orthorhombic Ag2HgGeSe4 (Pmn2_1) | HSE | E_form: -0.3 eV per atom
Li3TmS3 (R-3) | HSE | aa component of the lattice thermal conductivity tensor at 300 K (phonon Boltzmann equation, DFT-HSE06): 3.89 W m-1 K-1 | bb component of the lattice thermal conductivity tensor at 300 K (BTE with HSE06 force constants): 3.89 W m-1 K-1 | HSE06 κph(300 K) along the crystallographic c axis from the Peierls–Boltzmann equation: 3.45 W m-1 K-1 | MFP below which phonons contribute 50% of κ_lat at 300 K (HSE06, BTE): 61.8 nm | κL,avg (300 K, isotopically pure, BTE, HSE06): 3.77 W m-1 K-1 | proportion of heat-carrying phonon scattering due to 4-phonon interactions at 300 K (Peierls-Boltzmann equation, HSE06 hybrid functional): 4.0 %
rhombohedral TlLaTe2 (R-3m) | r2SCAN+rVV10 | theoretical smallest direct band-gap energy Eg,dir: 1.98 eV
(10-13) hexagonal W5N6 surface (P6_3/mcm) | r²SCAN | surface energy: 2.1 J/m2
triclinic Ag10Si4O13 (P-1) | BSE on r2SCAN | linear dichroism in O K-edge XAS: 1.41 Mb | BSE depth of the lowest-energy O K-edge XAS peak below the CBM: -0.3 eV
Lu2ZnN (Cmcm) | the bands' velocities (r2SCAN, with PBEsol's spin-orbit correction) | Drude plasma frequency from r2SCAN, SOC-corrected where applicable: 3.07 eV
trigonal Sr5Nb4O15 (P-3m1) | HSE | theoretical smallest direct band-gap energy Eg,dir: 4.24 eV | theoretical band gap including spin-orbit coupling: 4.16 eV | density ρ: 5.48 g/cm^3 | signed distance to the hull of all other phases (positive above): 15 meV atom⁻¹ [lab value: Sr5Nb4O15 (P-3c1): optical gap 4.04 eV (at an unstated temperature, from the onset of diffuse reflectance, on a powder); Sr5Nb4O15 (phase not stated): density 5.49 g/cm³ (from XRD lattice parameters)]
triclinic Au2GeF8 (P-1) | r2SCAN+rVV10 | modulus of elasticity in shear: 14 GPa | modulus of elasticity in tension: 37 GPa
orthorhombic LaPd2Si (Cmcm) | r²SCAN | density ρ: 7.85 g/cm^3 | signed distance to the hull of all other phases (positive above): -9 meV atom⁻¹ | density of states at the Fermi level: 0.54 per eV per atom
Al2SiTe (I-42d) | r2SCAN with independent particles and HSE06's gap, where absorption reaches 1 per μm (remark: 0.98 eV above the gap) | photon energy at which the absorption coefficient reaches 1 μm⁻¹: 2.50 eV
orthorhombic Ti3CBi (Cmcm) | Ziman's formula (on r2SCAN's electron-phonon coupling, with PBEsol's spin-orbit correction) | phonon-limited TCR at 300 K (r2SCAN, including any SOC correction): 0.385 % per K
cubic LiAg2Al (Fm-3m) | r²SCAN | net magnetization: 0.0 μ_B/atom
hexagonal Zr6ZnTe2 (P-62m) | r²SCAN | r2SCAN electron-phonon resistivity at 300 K in the lowest-resistivity direction: 57.10 micro-ohm cm | resistivity anisotropy ρ_max/ρ_min (r2SCAN): 1.92 | electrical resistivity due to phonon scattering at 77 K, calculated with Ziman's formula and the r2SCAN functional: 13.70 micro-ohm cm | temperature coefficient of resistivity (TCR) due to electron-phonon scattering at 300 K, calculated with r2SCAN: 0.358 % per K | Drude mean free time of electrons at 300 K from the r2SCAN functional: 14.4 fs | r2SCAN plasma frequency: 2.01 eV
(010) orthorhombic Bi2Ga4O9 surface (P2_12_12) | r²SCAN | surface energy: 0.7 J/m2
LaMn2Si2 (I4/mmm) | r2SCAN, from the optical spectrum | ħω_p (Drude): 2.45 eV
(100) orthorhombic CuHg2InS4 surface (Pmn2_1) | r²SCAN | surface energy: 0.3 J/m2
orthorhombic BaMg5Pd2 (Immm) | r2SCAN+rVV10 | E_form: -0.4 eV per atom
Ti3Si4 (Cmcm) | r2SCAN, for the best-conducting or the mean polarisation (remark: above a zero of ε1 at 1.12 eV that is too damped to count) | first plasmon energy Ep (best-conducting or mean polarisation): 19.09 eV
orthorhombic lithium orthotitanate (Li4TiO4) (Cmcm) | r²SCAN | net magnetization: 0.0 μ_B/atom
NaTaN2 (Fd-3m) | MPB, on r2SCAN with the gap of HSE06 | lower wavelength bound of a waveguide's anomalous-dispersion regime: 1522 nm
tetragonal CaLaAlO4 (I4mm) | MPB, on r2SCAN with the gap of HSE06 | lower wavelength bound of a waveguide's anomalous-dispersion regime: 553 nm
Cd6PdO8 (Fm-3m), temperature: 300 | HSE | HSE06 κph(300 K) along the crystallographic c axis from the Peierls–Boltzmann equation: 4.69 W m-1 K-1
monoclinic Sc4ZrN4 (Cm), spin-orbit: if heavy | linear response in r2SCAN | electron-phonon coupling strength: 0.33
rocksalt cadmium monosulfide (Fm-3m), temperature: 600, bands: hse06, carriers: holes, doping: 21 | phonons at Γ and the response to a field (r2SCAN+rVV10) | relative permittivity εr (static, AMSET input): 26.3 | effective polar optical phonon energy: 34 meV